First-principles data

With WC, we obtain for orthorhombic ordered Sn0.5Si0.5O2 (F222) a calculated direct gap E_g,dir of 2.505 eV. Calculations on cubic VMg4N4 (P-43m) (+2.4% biaxial (001) strain at constant perpendicular cell length) with LDA yield a magnetization M of 0.11 Bohr magnetons per atom. Calculations on a 2D sheet of ordered HfSe1.5S0.5 (uniaxial ε = +0.8% along the shortest lattice translation) with GGA-PBEsol yield a m_h* (harmonic average over directions) of 0.182 m_0, a strain-induced change in total energy of 0.400 meV atom⁻¹ and a 2D uniaxial stress σ (positive in tension) of 0.579 N/m. With MACE-MPA-0 (machine-learned potential), we obtain for Sc2PbZrO6 (Pmn21) (+4.5% uniaxial strain along [100], other dimensions held) a strain-induced change in total energy of 15.04 meV atom⁻¹ and a tension-positive uniaxial stress of 7.773 GPa. Calculations on rhombohedral Re2Co2SrO7 (R32) with PBE+U yield an average volume per atom of 19.8 Å^3/atom. Calculations on orthorhombic Sr2OCl2 (Cmmm) with GGA-PBE yield a formation energy from the elements of -2.46 eV/atom. With non-SCC DFTB (tight binding), we obtain for β-quartz SiO2 ([0001] axis strained uniaxially by +3%) a strain-induced change in total energy of 3.653 meV atom⁻¹ and a tension-positive uniaxial stress of 3.119 GPa. Calculations on hexagonal NbZrB4 (P6/mmm) (lattice fixed to that of TiNbB4) with LDA yield a mean density of states in a window of roughly ±0.2 eV centred on E_F of 0.194 states/eV per atom. Calculations on rhombohedral ScIn3Cd2O8 (R-3m) (lattice fixed to that of Cd2In3AlO8) with GGA-PBEsol yield an avg. NN distance r_NN of 2.124 Å and a ⟨d_NN⟩ (Sc site, 6-fold coordination) of 2.098 Å. Calculations on trigonal ordered WS0.5Se1.5 (P3m1) with LDA (VWN) yield an effective mass of electrons of 0.46 m_0. Calculations on monoclinic ordered NiGe0.5Si0.5 (P21/m) with GGA-PBEsol yield a formation energy from the elements of -0.48 eV/atom. With GGA-PBE, we obtain for tetragonal Ga2AgHf (P4/mmm) (under biaxial strain of -1.5% in the (001) plane) (remark: doubtful) a strain-induced change in total energy of 4.861 meV atom⁻¹. With GGA-PBE, we obtain for Zr3Al3C5 (P63/mmc) a mean density of states in a window of roughly ±0.4 eV centred on E_F of 0.091 states/eV per atom. When unstrained CuCl (F-43m) is measured, the electron mass is 0.43 m_e. With RPBE, we obtain for wurtzite CuCl (P63mc) ([1-100] axis strained uniaxially by -0.8%) an effective mass of electrons of 0.25 m_0. Calculations on CsCl-type RuSi with revTPSS yield an average volume per atom of 12.3 Å^3/atom. In the lab, Sn (I41/amd) shows a Poisson's ratio of 0.36, a longitudinal speed of sound of 3.32 km/s (293 K, isotropic solid) and a transverse speed of sound of 1.74 km/s. With r²SCAN, we obtain for bct Sn (I4/mmm) an elastic constant C13 of 46.65 GPa, an elastic constant C33 of 78.17 GPa, an elastic constant C44 of 9.54 GPa, a ν (Hill average) of 0.382, a longitudinal wave speed c_L in a polycrystal of 3.060 km s⁻¹ and a v_t (polycrystal) of 1.337 km s⁻¹. In experiments on unstrained La2O2Se (P-3m1), the volume is 20.44 Å³/atom (diffraction). Calculations on trigonal La2O2Se (P-3m1) ([0001] axis strained uniaxially by -2%) with GGA-PBEsol yield an average volume per atom of 20.0 Å^3/atom. Calculations on GaAl2As3 (P3m1) (+1.2% biaxial strain in the (0001) plane) with GGA-PBEsol yield a strain-induced change in total energy of 3.131 meV atom⁻¹ and an average in-plane stress (σ_xx + σ_yy)/2 (tensile > 0) of 1.831 GPa. With SevenNet-0 (machine-learned potential), we obtain for rhombohedral MgSiN2 (R3m) (under biaxial strain of +1.5% in the (0001) plane) a strain-induced change in total energy of 5.140 meV atom⁻¹ and an average in-plane stress (σ_xx + σ_yy)/2 (tensile > 0) of 4.858 GPa. With MACE-MPA-0 (machine-learned potential), we obtain for a 2D sheet of ordered InSe0.5S0.5 a softest optical mode frequency at q = 0 (negative if unstable) of 42.72 cm^-1. Calculations on cubic Ti4LiNaO8 (F-43m) with GGA-PBE yield a volumetric mass density of 3.660 g/cm3, an avg. NN distance r_NN of 2.027 Å, a lattice constant a of 8.591 Å and a ⟨d_NN⟩ (Na site, 4-fold coordination) of 2.128 Å. With PBE0@PBE, we obtain for orthorhombic GaInHgTe4 (Aem2) a calculated direct gap E_g,dir of 1.648 eV. With GGA-PBE, we obtain for tetragonal SnZrBa2O6 (P4/mmm) (under biaxial strain of +1.2% in the (001) plane) a strain along the (001) plane normal of -0.666 %. With GGA-PBE, we obtain for hexagonal Rh3MnB2C2 (P-6m2) ([0001] axis strained uniaxially by +1.2%) a calculated band gap of 0.00 eV.